Computed values

r²SCAN run on Mg2Fe3In (R-3m, #166) finished: magnetic moment = 1.30 Bohr magnetons per atom
TASK run on TaSn2SSe5 (P3m1, #156), -1.5% (0001) biaxial strain finished: density of states N(E) averaged over approximately EF ± 0.2 eV = 0.238 states/eV per atom
rSCAN run on SrCa2In4O9 (R32) (remark: doubtful: it includes the strain energy of another functional's geometry) finished: formation energy = -2.30 eV/atom
PBEsol run on Ca3MnN3 (Cmcm, #63) (remark: not the ground state) finished: magnetic moment = 0.28 Bohr magnetons per atom
r²SCAN run on CdO (P63mc), at 8 GPa finished: average volume per atom = 15.4 Å³/atom; vs measured: CdO (Fm-3m) at ambient pressure: volume 12.94 Å³/atom (diffraction)
evGW0@r2SCAN run on C26H8Br2F14N2O4 (P-1, #2) finished: theoretical Eg (direct) = 3.949 eV
rev-vdW-DF2 run on Ce2GeCl2 (P-3m1, #164), external pressure of 6 GPa finished: relative volume change = -13.09 %
OFR2 run on Cd3SnO (Pm-3m, #221), using the Ca3SnO cell parameters finished: density of states N(E) averaged over approximately EF ± 0.2 eV = 0.431 states/eV per atom
PBEsol run on Sr2ZrPbO6 (P2_1/c, #14) finished: average volume per atom = 14.1 Å³/atom
PET-OMat-S (machine-learned potential) run on Ni3Sb (P6_3/mmc, #194), external pressure of 15 GPa finished: average volume per atom = 11.9 Å³/atom; vs measured: Ni3Sb (Pmmn) at ambient pressure: volume 13.02 Å³/atom (diffraction)
PBEsol run on FeGeAl (I4mm, #107) finished: magnetic moment = 0.33 Bohr magnetons per atom
LAK run on Rb2Au6SnPb (R3m, #160) (remark: doubtful: so small a gap may close between the k-points) finished: threshold energy for strong absorption (10 per micrometer) = 0.732 eV, reflectivity at 589 nm = 44.67 %, 589 nm refractive index = 2.682, k (589 nm) = 2.415, 193 nm refractive index = 1.027, k (193 nm) = 1.390
rev-vdW-DF2 run on C5N4 (R3c, #161), external pressure of 3 GPa (remark: doubtful) finished: harmonic mean of the directional hole effective masses = 2.447 m0
HSE06+D3(BJ) run on As4SO7 (P-1, #2), external pressure of 4.5 GPa finished: theoretical band gap = 3.73 eV
MACE-MPA-0 (machine-learned potential) run on Ti6NbAl5 (P2/m, #10) finished: formation energy = -0.34 eV/atom
MACE-MPA-0 (machine-learned potential) run on Sc2Ir3Pb2 (R3m, #160) finished: isotropic shear modulus μ (Hill approximation) = 47.34 GPa, E_VRH = 126.3 GPa, elastic stiffness constant C11 = 199.0 GPa, elastic stiffness constant C12 = 108.7 GPa, elastic stiffness constant C13 = 81.74 GPa, elastic stiffness constant C33 = 198.1 GPa
SevenNet-l3i5 (machine-learned potential) run on InC4S2F2 (P-1, #2) (remark: doubtful: it includes the strain energy of another functional's geometry) finished: formation energy = -0.34 eV/atom
LDA run on V2CSb (P6_3/mmc, #194) finished: density of states N(E) averaged over approximately EF ± 0.2 eV = 1.020 states/eV per atom
HSE06 run on ScAuAg (I4mm) finished: formation energy = -0.62 eV/atom
SCAN run on Ag2MgSiO4 (I-4), at 6 GPa finished: conduction-band effective mass = 0.39 m0
vdW-DF-cx run on Nb3HfO8 (Pmmm, #47), -2% [100] uniaxial strain finished: density of states N(E) averaged over approximately EF ± 0.4 eV = 0.413 states/eV per atom
MACE-MPA-0 (machine-learned potential) run on HfPbSi2O8 (P3, #143) finished: lowest Γ-point phonon frequency excluding acoustic modes (imaginary reported as negative) = -85.36 cm⁻¹
r2SCAN0 run on Cd2Al2Se3Te2 (P-3m1, #164), +3% equibiaxial strain in (0001), other strain components zero finished: theoretical Eg (direct) = 2.866 eV
rVV10 run on 2H-tantalum disulphide, +1% equibiaxial strain in (0001), other strain components zero finished: density of states N(E) averaged over approximately EF ± 0.2 eV = 0.860 states/eV per atom, energy difference ΔE with respect to the unstrained lattice = 3.267 meV atom⁻¹, direction-averaged in-plane stress σip (positive for tension) = 2.445 GPa
PBEsol run on In3Al2P3As2 (Cm, #8) finished: threshold energy for strong absorption (10 per micrometer) = 2.194 eV, reflectivity at 589 nm = 37.15 %, 589 nm refractive index = 4.086, k (589 nm) = 0.366, 193 nm refractive index = 1.103, k (193 nm) = 2.500
LDA run on Ca2CrAs3 (P-1, #2) finished: average volume per atom = 20.9 Å³/atom
PBEsol run on Ca3CuN2O (P4/mmm, #123) finished: elastic stiffness constant C33 = 247.9 GPa, elastic stiffness constant C44 = 45.73 GPa, polycrystalline Poisson's ratio ν (Hill average) = 0.262, vL (polycrystal) = 6.828 km/s, isotropic aggregate VS = 3.878 km/s, ΘD (elastic) = 525.8 K
SevenNet-l3i5 (machine-learned potential) run on Ba2CdH6 (I4/mmm, #139) finished: formation energy = -0.28 eV/atom
PBEsol run on NiPtTe10 (C2/m, #12) finished: density of states N(E) averaged over approximately EF ± 0.4 eV = 0.435 states/eV per atom
r²SCAN run on Nb2Ni2Zn3 (C2/m) finished: formation energy = -0.16 eV/atom
r²SCAN run on Co2PtCu (Pmmm) finished: magnetic moment = 1.08 Bohr magnetons per atom
HSE06 run on NaTe (Pbam, #55) finished: average volume per atom = 28.9 Å³/atom